| Crystal | Symmetry | Case | Functional | Remark | Result | measured |
|---|---|---|---|---|---|---|
| Cu2SiO4 | I-42d | - | r2SCAN | doubtful | formation energy -1.55 eV/atom | - |
| InAlGaP2Sb | Cm | - | HSE06 | doubtful: the gap is so narrow that the bands may be inverted | hole mass (harmonic mean over directions) 0.180 m_e | - |
| LiAgAl2S4 | I-42m | - | vdW-DF2 | - | shear modulus (Hill average) 22.70 GPa; Young's modulus (Hill average) 59.39 GPa; elastic constant C11 73.74 GPa; elastic constant C12 50.50 GPa; elastic constant C13 37.23 GPa; elastic constant C33 69.22 GPa | - |
| V2NiCu | P4/mmm | - | HSE06 | - | density of states within about 0.2 eV of the Fermi level 0.579 states/eV per atom; mean Fermi velocity 4.683 10⁵ m/s | - |
| RuCd2 | P4/mmm | - | HSE06 | - | formation energy 0.22 eV/atom | - |
| Ca2HgO2Cl2 | C2/m | - | GW (G₀W₀@PBE) | - | calculated band gap 5.36 eV | - |
| LiZrRuSb | F-43m | - | r2SCAN | - | lattice constant a 6.420 Å; density 8.056 g/cm³; mean distance to the nearest neighbour 2.780 Å | - |
| beryllium oxide (BeO) | F-43m | - | HSE06 | - | calculated band gap 8.67 eV | BeO (wurtzite, P63mc): band gap 10.6 eV |
| ordered Mg0.5Zn0.5KF3 | Fm-3m | - | r2SCAN | - | lowest optical phonon at the zone centre (negative if imaginary) 80.82 cm⁻¹; mean electronic relative permittivity 2.126; long-wavelength refractive index (mean over directions) 1.458; birefringence (extraordinary less ordinary index) 0.000 | - |
| lead metastannate (PbSnO3) | Cmcm | - | HISS | - | lowest optical phonon at the zone centre (negative if imaginary) 52.09 cm⁻¹ | - |
| B3As2Sb | I-4m2 | -1% biaxial strain in the (001) plane | GW (G₀W₀@PBEsol) | - | calculated smallest direct gap 1.462 eV | - |
| Sr3AlO | Pm-3m | on the lattice of Sr3InO | r2SCAN | - | mean distance to the nearest neighbour 2.819 Å; mean distance from the Al site to its 12 nearest neighbours 3.682 Å | - |